Computed values

Task: estimate the r2SCAN result for Ir2In5 (I4/mmm).
Answer: atomic volume 22.4 Å^3/atom

Task: estimate the r²SCAN+rVV10 result for K2NiBr6 (C2/m).
Answer: heat of formation -1.07 eV/atom

Q: What does r²SCAN+rVV10 give for Rb2NaFeCl6 (Fm-3m)?
A: The magnetic moment per atom is 0.00 μB/atom.

Task: estimate the r²SCAN+U result for Fe3V3O10 (P-1).
Answer: crystal density 4.82 g cm⁻³ and energy relative to competing phases 27 meV atom⁻¹

Task: estimate the r²SCAN+U result for NaNi2F6 (Imm2).
Answer: crystal density 3.97 g cm⁻³, energy relative to competing phases 50 meV atom⁻¹ and total DOS at the Fermi energy 0.15 per eV per atom

Q: What does rev-vdW-DF2 give for AgCO3 (C2/c)?
A: The magnetic moment per atom is 0.00 μB/atom.

Task: estimate the PBE result for V3Ir5 (Amm2).
Answer: shear modulus 157.4 GPa and E 401 GPa

Q: What does HSE06 give for Ti(HF2)F2 (C2/m)?
A: The theoretical Eg is 2.05 eV.

Q: What does r²SCAN+rVV10 give for CBr3F (Pnma)?
A: The heat of formation is -0.31 eV/atom.

Q: What does HSE06 give for CaAuSb (F-43m)?
A: The theoretical Eg is 0.00 eV.

Task: estimate the r²SCAN+rVV10 result for MnOF3 (P4_2/mnm) (remark: the magnetic order is undecided).
Answer: magnetic moment per atom 0.40 μB/atom

Task: estimate the PBEsol result for Ni4SiB (P-6).
Answer: crystal density 7.84 g cm⁻³ and total DOS at the Fermi energy 0.51 per eV per atom

Task: estimate the r2SCAN result for FrYV2O7 (R3m).
Answer: magnetic moment per atom 0.00 μB/atom

Q: What does r2SCAN give for CrFe2As (Cmcm)?
A: The magnetic moment per atom is 0.00 μB/atom.

Task: estimate the PBE result for Cs3As5O9 (P31m).
Answer: crystal density 3.70 g cm⁻³, energy relative to competing phases -34 meV atom⁻¹ and cohesive energy of the solid 4.10 eV/atom

Q: What does r2SCAN give for layered perovskite K2SrTa2O7 (ISPIN = 1)?
A: The heat of formation is -3.01 eV/atom.

Task: estimate the r2SCAN result for K3NCl6 (C2/m).
Answer: crystal density 1.89 g cm⁻³, energy relative to competing phases 14 meV atom⁻¹ and cohesive energy of the solid 2.89 eV/atom

In the lab, BiFeO3 (R3c) shows a bulk modulus of 100 GPa (powder, synchrotron XRD in a diamond anvil cell at room temperature).
Task: estimate the r²SCAN+U result for BiFeO3 (P31c).
Answer: incompressibility 84 GPa

Q: What does r²SCAN+U give for NdMnReO6 (P312) (remark: 4f moments left out)?
A: The magnetic moment per atom is 0.56 μB/atom.

In the lab, TlInS2 (P63/mmc) shows a volume of 23.63 Å³/atom (diffraction).
Q: What does r2SCAN give for TlInS2 (I-4m2)?
A: The atomic volume is 26.3 Å^3/atom.

Q: What does r²SCAN+rVV10 give for CsInCl2 (R-3m)?
A: The crystal density is 3.65 g cm⁻³ and the cohesive energy of the solid is 3.11 eV/atom.

Q: What does r2SCAN give for EuSeO4 (I4_1/a) (remark: the magnetic order is undecided)?
A: The magnetic moment per atom is 1.17 μB/atom.

Q: What does r2SCAN give for Rb3ZnP2H (Cm)?
A: The theoretical Eg is 1.51 eV.

Task: estimate the r2SCAN result for RbKS (P4/nmm).
Answer: heat of formation -1.21 eV/atom